* LaKAs (Imm2), pressure: 2 GPa: revTPSS density of states within about 0.2 eV of the Fermi level 0.585 states/eV per atom
* NiFe₃ (R3̄m): r2SCAN+rVV10 density of states within about 0.2 eV of the Fermi level 0.545 states/eV per atom, mean Fermi velocity 4.690 10⁵ m/s, spin polarisation near the Fermi level -52.48 %, largest spin moment on one atom 2.791 μB
* palladium: LDA density of states within about 0.2 eV of the Fermi level 2.207 states/eV per atom, mean Fermi velocity 3.006 10⁵ m/s
* TcK₂FCl₅ (I4mm): TASK density of states within about 0.2 eV of the Fermi level 1.368 states/eV per atom
* AgNi₃Al₄ (P4̄m2): PBEsol density of states within about 0.2 eV of the Fermi level 0.340 states/eV per atom
* Mo₆CoTa₂ (C2/m): PBEsol density of states within about 0.2 eV of the Fermi level 0.869 states/eV per atom, spin polarisation near the Fermi level 4.99 %, largest spin moment on one atom 1.251 μB
* Ga₂Pt₂ScAg (P3̄m1): LDA density of states within about 0.2 eV of the Fermi level 0.386 states/eV per atom
* NiV₂TiSi₂ (R3̄m), -4.5% (0001) biaxial strain, out-of-plane dimension fixed: PBEsol (remark: doubtful: the average over energy may be far from the value at the Fermi level itself, and can even change the other way) density of states within about 0.2 eV of the Fermi level 1.028 states/eV per atom
* W₃Si₂ (P4/mbm), same cell size and shape as Nb₃Si₂: PBEsol density of states within about 0.2 eV of the Fermi level 0.663 states/eV per atom, shear modulus (Hill average) 59.05 GPa, Young's modulus (Hill average) 158.6 GPa, elastic constant C11 233.5 GPa, elastic constant C12 152.8 GPa, elastic constant C13 140.4 GPa
* InPd₂Pr (Fm3̄m), same cell size and shape as PrAg₂In: r2SCAN density of states within about 0.2 eV of the Fermi level 2.151 states/eV per atom, mean Fermi velocity 1.781 10⁵ m/s, spin polarisation near the Fermi level 74.00 %, largest spin moment on one atom 2.021 μB
* Ti₂SbBi (R3̄m): PBEsol+SOC density of states within about 0.2 eV of the Fermi level 0.909 states/eV per atom
* rhombohedral lanthanum iron oxide (R3̄c), uniaxial strain ε = -2% along [112̄0]: r2SCAN density of states within about 0.2 eV of the Fermi level 0.203 states/eV per atom, spin polarisation near the Fermi level -16.70 %, largest spin moment on one atom 3.885 μB, energy relative to the unstrained cell 3.237 meV/atom, uniaxial stress, positive in tension -3.902 GPa; vs experiment: unstrained LaFeO3 (orthorhombic perovskite, Pnma): ordered moment 3.9 μB (for Fe)
* Sn₂TaS₆ (R3̄): LDA density of states within about 0.2 eV of the Fermi level 0.231 states/eV per atom
* Mo₃NbHf₂ (R3̄m), -1% biaxial strain parallel to (0001): r2SCAN+SOC density of states within about 0.2 eV of the Fermi level 0.561 states/eV per atom
* BaAgNiAl5 (Imm2): PBEsol density of states within about 0.2 eV of the Fermi level 0.306 states/eV per atom
* Mn3Ir (I4/mmm): PBEsol density of states within about 0.2 eV of the Fermi level 1.387 states/eV per atom, spin polarisation near the Fermi level 7.46 %, largest spin moment on one atom 0.511 μB; vs experiment: Mn3Ir (L12 (AuCu3 type), Pm-3m): ordered moment 2.6 μB (for Mn)
* CoRu₄V₅ (P4/mmm), -0.75% biaxial strain parallel to (001): r2SCAN (remark: doubtful: the average over energy may be far from the value at the Fermi level itself, and can even change the other way) density of states within about 0.2 eV of the Fermi level 0.909 states/eV per atom
* L12 Fe₃Ge, uniaxial strain ε = -1% along [001]: SCAN+rVV10 density of states within about 0.2 eV of the Fermi level 0.432 states/eV per atom, mean Fermi velocity 4.938 10⁵ m/s, spin polarisation near the Fermi level 11.81 %, largest spin moment on one atom 2.624 μB, energy relative to the unstrained cell 0.477 meV/atom, uniaxial stress, positive in tension -1.865 GPa; vs experiment: unstrained Fe3Ge (Pm-3m): ordered moment 2.2 μB (for Fe, by magnetisation measurements)
* ordered NiGe₀.₅Si₀.₅ (P2₁/m), +1% biaxial strain parallel to (001): LAK density of states within about 0.2 eV of the Fermi level 0.252 states/eV per atom
* FeMoV₆ (Pm3̄): LAK density of states within about 0.2 eV of the Fermi level 0.976 states/eV per atom
* NbS2 (R-3m): r2SCAN+D3(BJ) density of states within about 0.2 eV of the Fermi level 0.616 states/eV per atom, mean Fermi velocity 4.373 10⁵ m/s, shear modulus (Hill average) 23.54 GPa, Young's modulus (Hill average) 60.63 GPa, elastic constant C11 157.3 GPa, elastic constant C12 41.05 GPa
* Al₄V₅ (I4/mmm), -1% biaxial strain parallel to (110): PBEsol density of states within about 0.2 eV of the Fermi level 0.585 states/eV per atom, energy relative to the unstrained cell 2.540 meV/atom, mean in-plane stress, positive in tension -2.902 GPa
* AlZn₂Ba (Cmcm): PBEsol density of states within about 0.2 eV of the Fermi level 0.523 states/eV per atom
* PdPt₂NiSc₄ (R3̄m): WC density of states within about 0.2 eV of the Fermi level 0.671 states/eV per atom
* Ag2Cu3CoSn2 (Pm), at 6 GPa: WC density of states within about 0.2 eV of the Fermi level 0.492 states/eV per atom
* Al3NiS6 (R-3), on the lattice of V3NiS6: PBEsol density of states within about 0.2 eV of the Fermi level 0.420 states/eV per atom, spin polarisation near the Fermi level 43.08 %, largest spin moment on one atom 0.551 μB
* ZnMgCa₂N (P4/mmm): optB86b-vdW density of states within about 0.2 eV of the Fermi level 0.587 states/eV per atom
* Rh₈Ge (I4/mmm), +1.5% biaxial strain parallel to (110): PBEsol density of states within about 0.2 eV of the Fermi level 1.453 states/eV per atom, energy relative to the unstrained cell 4.633 meV/atom, mean in-plane stress, positive in tension 3.736 GPa
* LaO2 (I41/amd): r2SCAN (remark: doubtful: a missing or small moment may come from starting with too little spin, or none) density of states within about 0.2 eV of the Fermi level 1.433 states/eV per atom, energy relative to the C2/m structure 566.4 meV/atom
* Co₃Fe (Pm3̄m), same cell size and shape as TiCo₃: LDA density of states within about 0.2 eV of the Fermi level 1.178 states/eV per atom, mean Fermi velocity 2.827 10⁵ m/s, spin polarisation near the Fermi level -59.84 %, largest spin moment on one atom 2.513 μB
* Al₅Ni₂RhCo₂ (Amm2), -1% biaxial strain parallel to (010): r2SCAN density of states within about 0.2 eV of the Fermi level 0.477 states/eV per atom, energy relative to the unstrained cell 3.164 meV/atom, mean in-plane stress, positive in tension -4.303 GPa
* Ni8Si (I4/mmm): HSE06 density of states within about 0.2 eV of the Fermi level 0.338 states/eV per atom, spin polarisation near the Fermi level -36.87 %, largest spin moment on one atom 0.801 μB